Calculated properties

Within PET-MAD-S 1.6 (machine-learned potential), B1 magnesium oxide (-2.4% isotropic strain within the (001) plane) is found to have a volume of 9.0 Å³/atom. In experiments on unstrained MgO (Fm-3m), the volume is 9.31 Å³/atom (296 K, diffraction).

Within PBEsol, zinc germanium nitride (ZnGeN2) (R3m) is found to have a bulk modulus of 162 GPa.

Within EAM (force field), L11 NiCu (R-3m) is found to have a volume of 11.3 Å³/atom.

Within PET-OMat-S (machine-learned potential), cubic barium stannate (Pm-3m) is found to have a shear modulus (Hill average) of 87.34 GPa, a Young's modulus (Hill average) of 215.1 GPa, an elastic constant C11 of 247.9 GPa, an elastic constant C12 of 76.21 GPa, an elastic constant C44 of 88.35 GPa and a Poisson's ratio (Hill average) of 0.231. In experiments on it, the shear modulus is 99.9 GPa (ceramic, 298 K, 95% dense), the Young's modulus is 244 GPa (cubic, ceramic) and the Poisson's ratio is 0.221 (polycrystal, 95% dense, ultrasonic pulse-echo).

Within PBE, GeSiN2O (Cc) is found to have a shortest distance from Si to its first shell of neighbours of 1.647 Å and a longest distance from Si to its first shell of neighbours of 1.749 Å.

silver antimony selenide (AgSbSe2) (P4/mmm) (-0.75% uniaxial deformation along [110]) was studied in PBE, where its density of states within about 0.2 eV of the Fermi level equals 0.290 states/eV per atom and its mean Fermi velocity equals 4.152 10⁵ m/s.

TiSiC2 (R3m) ([0001] axis strained by +2%, remaining dimensions unchanged) was studied in PBE, where its energy relative to the unstrained cell equals 5.084 meV/atom and its uniaxial stress, positive in tension equals 6.880 GPa.

Within HSE06+SOC, AlGaCO (R3m) (at 20 GPa) (remark: doubtful: so small a gap may close between the k-points) is found to have a calculated band gap of 0.07 eV.

Within GLLB-SC, galena (lead(II) sulfide) (+0.8% uniaxial deformation along [001]) is found to have a hole mass (harmonic mean over directions) of 0.175 m_e. In experiments on unstrained PbS (Fm-3m), the hole mass is 0.1 m_e.

MgCdSTe (P3m1) (+1% biaxial strain in the (0001) plane) was studied in PBE+D3(BJ), where its volume equals 29.2 Å³/atom.

Within PET-OMat-S (machine-learned potential), PbSi3C2Ge2 (Pm) is found to have a shear modulus (Hill average) of 36.20 GPa and a Young's modulus (Hill average) of 91.87 GPa.

Within SevenNet-l3i5 (machine-learned potential), ordered Sn0.25Si0.25Ge0.5 (P-4m2) is found to have a bulk modulus of 66 GPa.

Within PBE, ScZnAlO4 (R3m) is found to have a calculated smallest direct gap of 2.577 eV.

tellurium (Te) (Pm-3m) (-3.6% isotropic strain within the (001) plane) was studied in PBE, where its density equals 6.725 g/cm³, its mean distance to the nearest neighbour equals 3.084 Å, its shortest distance from Te to its first shell of neighbours equals 3.084 Å, its longest distance from Te to its first shell of neighbours equals 3.313 Å and its strain normal to the (001) plane equals 3.557 %. As measured, unstrained Te (hcp) has a density of 6240 kg/m³.

rhodium(III) sulfide (Rh2S3) (R-3c) (at 1.5 GPa) was studied in PBE, where its volume equals 16.3 Å³/atom. Experimentally, Rh2S3 (Pbcn) at ambient pressure has a volume of 15.54 Å³/atom (diffraction).

Within MACE-MPA-0 (machine-learned potential), AlGa4BN6 (P3m1) is found to have a formation energy of -0.59 eV/atom.